DFT results

Task: estimate the r2SCAN result for LiV3O6 (space group P2_1/c).
Answer: calculated E_g 0.00 eV

Task: estimate the r2SCAN result for Li2MnF5 (space group C2/c).
Answer: heat of formation -3.03 eV/atom

Task: estimate the r2SCAN+U result for K2CuMnF6 (space group I4/mmm).
Answer: calculated lowest direct bandgap 0.64 eV

Task: estimate the r2SCAN result for La2Be4O7 (space group P312).
Answer: heat of formation -3.15 eV/atom

Task: estimate the r2SCAN result for LiBe2 (space group Fd-3m).
Answer: crystal density 1.35 g cm⁻³, cohesive energy 2.94 eV/atom and DOS at E_F 0.26 per eV per atom

Q: What does r2SCAN+rVV10 give for InAlPoTe4 (space group I-4)?
A: The net magnetic moment μ is 0.00 μB per atom.

Q: What does r2SCAN give for KMn4Sb2As (space group P4/mmm)?
A: The heat of formation is -0.41 eV/atom.

Q: What does r2SCAN give for beryllium hydroxide (space group P2_12_12_1)?
A: The heat of formation is -1.82 eV/atom.
When Be(OH)2 (P212121) is measured, the formation enthalpy is -905.8 kJ/mol, or -1.878 eV/atom (β, single crystal, 298.15 K, HF solution calorimetry).

Q: What does HSE06 give for Cd2PtO4 (space group Pbam)?
A: The net magnetic moment μ is 0.00 μB per atom.

Q: What does r2SCAN+rVV10 give for Li8PaO6 (space group R-3)?
A: The heat of formation is -2.35 eV/atom.

Task: estimate the r2SCAN+D4 result for GeF2 (space group P212121).
Answer: crystal density 3.91 g cm⁻³ and formation energy ΔE_cp relative to the most competing phases 11 meV/atom
Experimentally, it has a density of 3.64 g/cm³ (orthorhombic, 298 K).

Task: estimate the r2SCAN result for LuScCo4B4 (space group P4/mmm).
Answer: crystal density 7.83 g cm⁻³, formation energy ΔE_cp relative to the most competing phases -1 meV/atom, cohesive energy 5.75 eV/atom and DOS at E_F 0.34 per eV per atom

Task: estimate the PBE result for Gd6MgSb2 (space group P-62m).
Answer: maximum on-site magnetic moment 7.41 μ_B, magnetization 2.07 T, abs(P(E_F)) 25 % and energy of the lowest non-ferromagnetic order relative to the ferromagnetic state 45 meV per magnetic atom

Task: estimate the PBE result for hemimorphite (Zn4Si2O7(OH)2·H2O).
Answer: cell volume per atom 12.0 Å³/atom
In the lab, it shows a volume of 11.53 Å³/atom (diffraction).

Task: estimate the HSE06 result for MgGe(BO3)2 (space group P-31c).
Answer: calculated E_g 5.97 eV

Q: What does an independent-particle absorption spectrum (r2SCAN, shifted to HSE06's gap) give for scheelite-type potassium perrhenate (gap: HSE06, wavelength: 589, thickness: 500)?
A: The ν_d is 31.4.